Calculated properties

We ran Stillinger-Weber (force field) on Zn5CdS5Se [P3m1] and found that its lowest optical phonon at the zone centre (negative if imaginary) is 42.22 cm⁻¹.

We ran DFT-LDA on Al6CuNiPt2 [Amm2] and found that its density of states within about 0.2 eV of the Fermi level is 0.251 states/eV per atom.

When lanthanum antimonide (LaSb) [P4/mmm] is calculated with GGA-PBEsol, the volume is 29 Å³ per atom. As measured, LaSb (Fm-3m) has a volume of 34.35 Å³/atom (diffraction).

We ran r2SCANh on PbMgP2 [I-42d] and found that its calculated band gap is 1.2 eV.

We ran mBJ on MgV2ZrO6 [R3] (spins ferromagnetic) and found that its magnetic moment is 0.4 μB per atom.

We ran HSE06+BSE on 2H-WTe2 [P63/mmc] and found that its median energy of the optical transitions is 3.339 eV.

We ran GGA-PBEsol on Cu [Fm-3m] (+3% uniaxial strain along [001]) and found that its density of states within about 0.2 eV of the Fermi level is 0.300 states/eV per atom, its mean Fermi velocity is 10.89 10⁵ m/s, its energy relative to the unstrained cell is 2.966 meV/atom and its uniaxial stress, positive in tension is 2.893 GPa.

When CsRbSn2O3 [R-3m] is calculated with HSE (remark: doubtful: the k-mesh, or the interpolation on it, may be too coarse), the reflectance at 589 nm is 12.44 %, the refractive index at 589 nm is 2.059 and the extinction coefficient at 589 nm is 0.219.